Crystal  Symmetry  System  observed  Functional  Remark  Result
Ni  No. 213  -  Ni (Fm-3m): volume = 10.94 Å³/atom (293 K, diffraction)  r²SCAN  -  volume per atom 10.8 Å³/atom
AsC$_3$Zr$_4$  No. 194  -  -  PBEsol  -  formation energy per atom -1.01 eV/atom
Mn2FeOs2Ir  Pmma  (100) surface  -  RPBE  on (100), next to Ir, Mn and Os, at a higher saddle than the lowest, with the bond at 1.74 Å  E$_{TS}$ for N$_2$ dissociation in RPBE 1.41 eV
MnO$_{10}$Ti$_4$  No. 88  -  -  r²SCAN  -  density 4.04 g cm⁻³; ΔE vs. competing phases 26 meV per atom; E$_{coh}$ per atom 6.39 eV/atom
Cs$_2$O$_7$W$_2$  No. 2  -  -  r²SCAN+U+rVV10  -  G-modulus 30 GPa; Young's modulus of elasticity 77 GPa
NiPt$_3$Zn$_4$  No. 139  -  -  r²SCAN  -  G-modulus 71 GPa; Young's modulus of elasticity 189 GPa
Cs2Sc6S9  P-31m  -  -  r²SCAN+rVV10  -  density 3.40 g cm⁻³; ΔE vs. competing phases 14 meV per atom; E$_{coh}$ per atom 5.34 eV/atom; DOS(E$_F$) 0.29 per eV per atom
BaHgMg$_3$Te$_5$  No. 198  -  -  r²SCAN+rVV10  -  net magnetic moment μ 0.00 Bohr magnetons per atom